Computed values

ordered MgS₀.₅Se₀.₅ in R3̄m by PBEsol => second-order elastic constant C33 135.8 GPa, second-order elastic constant C44 49.80 GPa, Poisson's ratio (Voigt–Reuss–Hill average) 0.221, polycrystalline P-wave velocity 6.229 km s⁻¹, transverse elastic wave velocity in the polycrystal 3.727 km s⁻¹, θD^el 462.1 K
ordered ZrS₀.₅Se₁.₅ in P3m1 by GFN1-xTB (tight binding) (remark: doubtful: it relaxed to a cell whose proportions differ from the given one's by over 8%) => second-order elastic constant C33 67.49 GPa, second-order elastic constant C44 4.98 GPa, Poisson's ratio (Voigt–Reuss–Hill average) 0.357
Ag6SiMoO8 in R3 by PBE => second-order elastic constant C33 81.06 GPa, second-order elastic constant C44 13.39 GPa, Poisson's ratio (Voigt–Reuss–Hill average) 0.386, polycrystalline P-wave velocity 3.159 km s⁻¹, transverse elastic wave velocity in the polycrystal 1.363 km s⁻¹, θD^el 182.7 K
rutile HfO₂ by LDA => second-order elastic constant C33 516.0 GPa, second-order elastic constant C44 108.4 GPa, Poisson's ratio (Voigt–Reuss–Hill average) 0.305; vs measured: HfO2 (phase not stated): Poisson's ratio = 0.2
HgI2-type ZnCl₂ by r2SCAN+D3(BJ) => second-order elastic constant C33 21.39 GPa, second-order elastic constant C44 11.32 GPa, Poisson's ratio (Voigt–Reuss–Hill average) 0.282
trigonal Se by r2SCAN (remark: doubtful: it relaxed to a cell whose proportions differ from the given one's by over 8%) => second-order elastic constant C33 80.75 GPa, second-order elastic constant C44 14.33 GPa, Poisson's ratio (Voigt–Reuss–Hill average) 0.270, polycrystalline P-wave velocity 2.337 km s⁻¹, transverse elastic wave velocity in the polycrystal 1.312 km s⁻¹, θD^el 141.5 K; vs measured: C33 = 74.1 GPa (hexagonal, single crystal, 300 K), C44 = 18.3 GPa (single crystal), Poisson's ratio = 0.27, longitudinal speed of sound = 3350 m/s (293 K), Debye temperature = 151.7 K (0 to 4.5 K, calorimetric); Se (amorphous): transverse speed of sound = 0.96 km/s (290 K)
Pb₆SnTe₇ in R3̄ by PBE => second-order elastic constant C33 58.90 GPa, second-order elastic constant C44 38.85 GPa, Poisson's ratio (Voigt–Reuss–Hill average) 0.232, polycrystalline P-wave velocity 3.083 km s⁻¹, transverse elastic wave velocity in the polycrystal 1.820 km s⁻¹, θD^el 183.3 K
ordered Si₀.₅Ge₀.₅ in P3m1 by PBEsol => second-order elastic constant C33 172.9 GPa, second-order elastic constant C44 50.05 GPa, Poisson's ratio (Voigt–Reuss–Hill average) 0.225, empirically predicted hardness HV 8.258 GPa, polycrystalline P-wave velocity 6.295 km s⁻¹, transverse elastic wave velocity in the polycrystal 3.749 km s⁻¹
NaCdSb in P4/nmm by PBEsol => second-order elastic constant C33 49.90 GPa, second-order elastic constant C44 10.65 GPa, Poisson's ratio (Voigt–Reuss–Hill average) 0.320, polycrystalline P-wave velocity 2.989 km s⁻¹, transverse elastic wave velocity in the polycrystal 1.538 km s⁻¹, θD^el 171.3 K; vs measured: NaCdSb (Pnma): longitudinal speed of sound = 2.836 km/s (ceramic, measured speed of sound), transverse speed of sound = 1.56 km/s (at room temperature, by ultrasonic echoes)
Ge in P43212 by GFN1-xTB (tight binding) => second-order elastic constant C33 77.97 GPa, second-order elastic constant C44 38.80 GPa, Poisson's ratio (Voigt–Reuss–Hill average) 0.234, empirically predicted hardness HV 5.730 GPa, polycrystalline P-wave velocity 4.501 km s⁻¹, transverse elastic wave velocity in the polycrystal 2.653 km s⁻¹; vs measured: Ge (Fd-3m): Poisson's ratio = 0.207 (isotropic average of measured elastic constants), Knoop hardness = 7.65 GPa, longitudinal speed of sound = 5400 m/s, transverse speed of sound = 3.26 km/s
In2ClBr in R-3m by WC => second-order elastic constant C33 24.74 GPa, second-order elastic constant C44 14.24 GPa, Poisson's ratio (Voigt–Reuss–Hill average) 0.384, polycrystalline P-wave velocity 2.681 km s⁻¹, transverse elastic wave velocity in the polycrystal 1.162 km s⁻¹, θD^el 122.3 K
GeSi₂C₃ in I4̄m2, at the lattice parameters of PbSi₂C₃ by PBEsol => second-order elastic constant C33 261.2 GPa, second-order elastic constant C44 161.9 GPa
ZrN in P6₃/mmc by PBE => second-order elastic constant C33 513.0 GPa, second-order elastic constant C44 106.0 GPa, Poisson's ratio (Voigt–Reuss–Hill average) 0.256, polycrystalline P-wave velocity 7.785 km s⁻¹, transverse elastic wave velocity in the polycrystal 4.459 km s⁻¹, θD^el 642.0 K; vs measured: ZrN (Fm-3m): Poisson's ratio = 0.26, Debye temperature = 515 K (calorimetric)
Rb₂PdBr₄ in P4/mmm by PBEsol => second-order elastic constant C33 18.91 GPa, second-order elastic constant C44 6.91 GPa, Poisson's ratio (Voigt–Reuss–Hill average) 0.250, polycrystalline P-wave velocity 2.242 km s⁻¹, transverse elastic wave velocity in the polycrystal 1.294 km s⁻¹, θD^el 129.1 K
Li₂SrGa₂ in I4/mmm by PBE => second-order elastic constant C33 59.13 GPa, second-order elastic constant C44 11.86 GPa
In₃P₂As in I4̄m2 by LDA => second-order elastic constant C33 94.44 GPa, second-order elastic constant C44 42.41 GPa, Poisson's ratio (Voigt–Reuss–Hill average) 0.295, empirically predicted hardness HV 4.807 GPa, polycrystalline P-wave velocity 4.594 km s⁻¹, transverse elastic wave velocity in the polycrystal 2.477 km s⁻¹
Y₃AlN₄ in R3̄m, at the lattice parameters of Y₃ScN₄ by LDA => second-order elastic constant C33 339.9 GPa, second-order elastic constant C44 86.75 GPa
ordered Ta₀.₅Nb₀.₅N in P3̄m1 by PBE => second-order elastic constant C33 779.9 GPa, second-order elastic constant C44 257.9 GPa, Poisson's ratio (Voigt–Reuss–Hill average) 0.248, polycrystalline P-wave velocity 7.059 km s⁻¹, transverse elastic wave velocity in the polycrystal 4.087 km s⁻¹, θD^el 608.9 K
ordered Sc₀.₅Ga₀.₂₅Al₀.₂₅N in P4/mmm by r2SCAN+SOC => second-order elastic constant C33 377.3 GPa, second-order elastic constant C44 187.6 GPa, Poisson's ratio (Voigt–Reuss–Hill average) 0.201, polycrystalline P-wave velocity 9.453 km s⁻¹, transverse elastic wave velocity in the polycrystal 5.781 km s⁻¹, θD^el 872.8 K
ordered ReS₀.₅Se₁.₅ in P3m1 by PBE+D3(BJ) => second-order elastic constant C33 68.65 GPa, second-order elastic constant C44 21.09 GPa, Poisson's ratio (Voigt–Reuss–Hill average) 0.217
paraelectric LiNbO₃ in R3̄c by PBEsol => second-order elastic constant C33 267.8 GPa, second-order elastic constant C44 101.2 GPa
AlAsO4 in I-4 by LDA => second-order elastic constant C33 48.30 GPa, second-order elastic constant C44 17.15 GPa, Poisson's ratio (Voigt–Reuss–Hill average) 0.210, polycrystalline P-wave velocity 3.925 km s⁻¹, transverse elastic wave velocity in the polycrystal 2.379 km s⁻¹, θD^el 316.1 K
Li₂HfN₂ in P3̄m1 by PBEsol => second-order elastic constant C33 205.0 GPa, second-order elastic constant C44 114.5 GPa, Poisson's ratio (Voigt–Reuss–Hill average) 0.161, polycrystalline P-wave velocity 6.455 km s⁻¹, transverse elastic wave velocity in the polycrystal 4.105 km s⁻¹, θD^el 629.0 K
Pt₅InPb in P4/mmm by PBE => second-order elastic constant C33 203.2 GPa, second-order elastic constant C44 52.66 GPa, Poisson's ratio (Voigt–Reuss–Hill average) 0.353, polycrystalline P-wave velocity 3.621 km s⁻¹, transverse elastic wave velocity in the polycrystal 1.725 km s⁻¹, θD^el 218.1 K